Simulation summary

Q: What does HSE06 give for orthorhombic Ga$_3$PAs$_2$ (010) in Imm2 (6.0 Å thick)?
A: The calculated lowest direct bandgap is 1.573 eV.

Q: What does PBE0@PBE give for the (111) surface of Cs2TeI6 in Fm-3m (6.7 Å film)?
A: The calculated lowest direct bandgap is 3.165 eV.

Experimentally, HfS3 (monoclinic ZrSe3-type, P21/m) has a smallest direct gap of 2.3 eV (nanostructure, UV-vis-NIR absorption).
Q: What does PBE0@PBE give for monoclinic hafnium trisulphide (HfS$_3$) in P2$_1$/m?
A: The calculated lowest direct bandgap is 2.743 eV.

Task: estimate the HSEsol result for monoclinic Sc$_2$GeHfO$_7$ (010) in Cm (8.8 Å thick).
Answer: calculated lowest direct bandgap 5.569 eV